Simulation summary

In experiments on undoped ZnBi2O6 (P42/mnm), the optical gap is 1.53 eV (diffuse reflectance). A neutral zinc-on-bismuth antisite in zinc bismuth oxide ZnBi2O6 in P-31m (simulation box of 27 atoms) was studied in HSE06 hybrid DFT (remark: doubtful: the run may have ended in a false, metastable or unconverged electronic or spin state), where its calculated largest energy gap near the Fermi level equals 0.777 eV and its calculated HOMO-LUMO gap equals 0.000 eV.

When Nb2O5 (phase not stated) is measured, the band gap is 3.48 eV. niobium pentoxide in P-1 was studied in HSE06 hybrid DFT, where its calculated largest energy gap near the Fermi level equals 3.718 eV and its calculated HOMO-LUMO gap equals 3.718 eV.

Measurements on ZnO2 (Pa-3) find a band gap of 4.6 eV (nanostructure, optical absorption). Within HSE06 hybrid DFT, lead on the zinc site in zinc peroxide in Pa-3 (1 out of 16) is found to have a calculated largest energy gap near the Fermi level of 3.905 eV and a calculated HOMO-LUMO gap of 3.905 eV.

Within HSE06 hybrid DFT, gallium on the indium site (next to 4 As) in In5AlP4As2 in P-4m2 (1 out of 20) is found to have a calculated largest energy gap near the Fermi level of 1.267 eV and a calculated HOMO-LUMO gap of 1.267 eV.

MoS2Cl3 in P2_1/c was studied in HSE06+D3(BJ), where its calculated largest energy gap near the Fermi level equals 2.322 eV and its calculated HOMO-LUMO gap equals 2.322 eV.

A neutral nitrogen vacancy (site 8 of 8) in yttrium scandium indium nitride YSc6InN8 in R3m (simulation box of 48 atoms) was studied in HSE06 hybrid DFT, where its calculated largest energy gap near the Fermi level equals 0.475 eV and its calculated HOMO-LUMO gap equals 0.000 eV.

Within GW (G0W0 from r2SCAN), ordered Cd0.5Hg0.5S in I-42d is found to have a calculated largest energy gap near the Fermi level of 0.690 eV and a calculated HOMO-LUMO gap of 0.690 eV.

Mn2RuC6N6 in P-31m was studied in HSE06 hybrid DFT, where its calculated largest energy gap near the Fermi level equals 4.605 eV, its calculated HOMO-LUMO gap equals 4.605 eV and its highest spin moment of any atom equals 4.493 μ_B.